[EAM (force field)] WMoAgAl₅ (P4/mmm, No. 123) (remark: without LO-TO splitting): ω_max(Γ) = 269 cm⁻¹
[DFT (PBE)] hexagonal close-packed Lu (remark: without LO-TO splitting): ω_max(Γ) = 125 cm⁻¹
[DFT (PBEsol)] wurtzite InP (P6₃mc, No. 186) (remark: without LO-TO splitting): ω_max(Γ) = 326 cm⁻¹ [measured: InP (zinc blende, F-43m): highest zone-centre phonon = 305 cm⁻¹ (single crystal, 300 K, Raman scattering)]
[r2SCAN meta-GGA] WC-type NbN (P-6m2) (remark: without LO-TO splitting): ω_max(Γ) = 534 cm⁻¹
[PET-OMAD-S (machine-learned potential)] InB₃P₄ (I4̄2m, No. 121) (remark: without LO-TO splitting): ω_max(Γ) = 731 cm⁻¹
[PET-OMAD-S (machine-learned potential)] rock-salt SrSe (remark: without LO-TO splitting): ω_max(Γ) = 135 cm⁻¹ [measured: zone-centre TO phonon = 141 cm⁻¹]
[DFT (PBEsol)] InAlN₂ (R3m, No. 160), (0001) biaxial strain, ε = +1.6% (remark: without LO-TO splitting): ω_max(Γ) = 704 cm⁻¹
[DFT (PBEsol)] Al3P2As (Imm2) (remark: without LO-TO splitting): ω_max(Γ) = 431 cm⁻¹
[PET-OMAD-S (machine-learned potential)] beta-NiAl, 5 GPa (remark: without LO-TO splitting): ω_max(Γ) = 316 cm⁻¹
[DFT (PBEsol)] BeWO₄ (F4̄3m, No. 216) (remark: without LO-TO splitting): ω_max(Γ) = 1076 cm⁻¹
[EAM (force field)] hcp Re (P6₃/mmc, No. 194), (0001) biaxial strain, ε = +1.2% (remark: without LO-TO splitting): ω_max(Γ) = 249 cm⁻¹
[PET-OMat-S (machine-learned potential)] LiZnP (F4̄3m, No. 216) (remark: without LO-TO splitting): ω_max(Γ) = 361 cm⁻¹ [measured: highest zone-centre phonon = 363 cm⁻¹ (Raman scattering)]
[DFT (PBEsol)] ZrO2 (P42/nmc), at 7.5 GPa (remark: without LO-TO splitting): ω_max(Γ) = 675 cm⁻¹ [measured: ZrO2 (tetragonal, P42/nmc) at ambient pressure: highest zone-centre phonon = 648 cm⁻¹ (powder, Raman spectroscopy)]
[DFT (PBEsol)] MgZn₂O₃ (I4̄m2, No. 119) (remark: without LO-TO splitting): ω_max(Γ) = 579 cm⁻¹
[DFT (PBEsol)] TiTaRu₂ (P4/mmm, No. 123) (remark: without LO-TO splitting): ω_max(Γ) = 275 cm⁻¹
[DFT (PBEsol)] HfTi₃N₂ (Amm2, No. 38) (remark: without LO-TO splitting): ω_max(Γ) = 629 cm⁻¹
[EAM (force field)] NiCuAl₂ (R3m, No. 160) (remark: doubtful: it relaxed to a cell whose proportions differ from the given one's by over 8%; without LO-TO splitting): ω_max(Γ) = 299 cm⁻¹
[DFT-LDA] D022 TiAl₃, +1.6% axial strain in the [001] direction (remark: without LO-TO splitting): ω_max(Γ) = 360 cm⁻¹
[DFT (PBEsol)] defect chalcopyrite ZnGa2Te4 (I-4) (remark: without LO-TO splitting): ω_max(Γ) = 214 cm⁻¹
[DFT (PBEsol)] KLaS₂ (R3̄m, No. 166), 3 GPa (remark: without LO-TO splitting): ω_max(Γ) = 252 cm⁻¹
[DFT (PBEsol)] ZrRuPtSi2 (I-4m2) (remark: without LO-TO splitting): ω_max(Γ) = 551 cm⁻¹
[AM05] rock-salt KF, 10 GPa (remark: without LO-TO splitting): ω_max(Γ) = 275 cm⁻¹ [measured: KF (Fm-3m) at ambient pressure: highest zone-centre phonon = 185.8 cm⁻¹]
[DFT (PBEsol)] C15 LaNi₂ (Fd3̄m, No. 227) (remark: without LO-TO splitting): ω_max(Γ) = 232 cm⁻¹
[DFT (PBEsol)] WRuRhAl (P4mm) (remark: without LO-TO splitting): ω_max(Γ) = 335 cm⁻¹
[SevenNet-0 (machine-learned potential)] Ru₂GeSi (Fm3̄m, No. 225) (remark: without LO-TO splitting): ω_max(Γ) = 170 cm⁻¹
[DFT (PBEsol)] YTe (P6̄m2, No. 187) (remark: without LO-TO splitting): ω_max(Γ) = 183 cm⁻¹
[r2SCAN meta-GGA] RuNiSi2 (P4/mmm) (remark: without LO-TO splitting): ω_max(Γ) = 453 cm⁻¹
[DFT (PBEsol)] HfSnS₄ (I4̄, No. 82) (remark: without LO-TO splitting): ω_max(Γ) = 377 cm⁻¹
[r2SCAN meta-GGA] TiRuGe (P4/nmm) (remark: without LO-TO splitting): ω_max(Γ) = 279 cm⁻¹
[DFT (PBEsol)] NaBi (P4/mmm) (remark: without LO-TO splitting): ω_max(Γ) = 161 cm⁻¹
[PET-OMAD-S (machine-learned potential)] In₂GaAlAs₄ (P4̄2m, No. 111) (remark: without LO-TO splitting): ω_max(Γ) = 326 cm⁻¹
[PET-OMAD-S (machine-learned potential)] L12 Pt₃Sc (Pm3̄m, No. 221) (remark: without LO-TO splitting): ω_max(Γ) = 228 cm⁻¹